DFT results

Crystal  Symmetry  System  Method  Result  experiment
ordered Hg0.25Zn0.75S0.5Se0.5  Pm, No. 6  -  HSE06  a-axis length 6.576 Å; unit-cell edge length b 4.004 Å; c 6.974 Å; theoretical density 5.595 g cm⁻³; average distance from each atom to its closest neighbor 2.403 Å; conventional-cell β 90.02 degrees  -
monoclinic Y2O3  -  under uniaxial strain of +1.5% in the [100] direction  HSE06  a-axis length 14.14 Å; unit-cell edge length b 3.461 Å; c 8.576 Å; theoretical density 5.451 g cm⁻³; average distance from each atom to its closest neighbor 2.232 Å; shortest bond length from Y to its first coordination sphere 2.193 Å  Y2O3 (C2/m): a = 13.892, b = 3.494, c = 8.614 Å (synchrotron powder XRD, on the paper's own axes); unstrained Y2O3 (monoclinic, C2/m): density = 5.43 g/cm³
Cu2PS4  I-42m  +1.2% biaxial strain in the (001) plane  r2SCAN  a-axis length 5.542 Å; c 8.888 Å; theoretical density 3.483 g cm⁻³; average distance from each atom to its closest neighbor 2.120 Å; shortest bond length from S to its first coordination sphere 2.058 Å; largest S–ligand distance in the first coordination shell 2.277 Å  -
ordered CdBeS1.5Se0.5  Amm2, No. 38  -  r2SCAN  a-axis length 3.741 Å; unit-cell edge length b 7.562 Å; c 11.36 Å; theoretical density 4.319 g cm⁻³; average distance from each atom to its closest neighbor 2.267 Å; shortest bond length from S to its first coordination sphere 2.159 Å  -